First-principles data

Formula	Symmetry	Case	Theory	Atomic volume [Å³/atom]	experiment
MgB12C2	Imma	-	r2SCAN	7.2	-
ScCo2Sn	Fm-3m	-	r2SCAN	15.0	volume = 14.81 Å³/atom (diffraction)
NbRb$_7$As$_4$	Pmn2$_1$, orthorhombic	-	r²SCAN+rVV10	35.4	volume = 36.18 Å³/atom (diffraction)
Al$_{10}$Mn$_3$	P6$_3$/mmc, hexagonal	non-spin-polarized	r2SCAN	14.2	-
SnMnTl$_2$Te$_4$	I-42m, tetragonal	-	r²SCAN+rVV10	32.1	volume = 31.72 Å³/atom (175 K, diffraction)
Rh$_2$LaB$_2$	Fddd, orthorhombic	-	r2SCAN	15.1	-
Au$_5$Cu$_2$	C2/c, monoclinic	-	r2SCAN	16.0	-
zirconium trisulfide	P2$_1$/m, monoclinic	-	rev-vdW-DF2	20.8	-
NbTiB$_2$	Amm2, orthorhombic	-	r2SCAN	11.0	-
Ca2Ti3O8	C2/m	-	r2SCAN	12.3	-
In$_2$O$_5$P	P-1, triclinic	-	r2SCAN	12.5	volume = 12.28 Å³/atom (diffraction)
AlVMn$_2$	Fm-3m, cubic	-	r2SCAN	13.9	-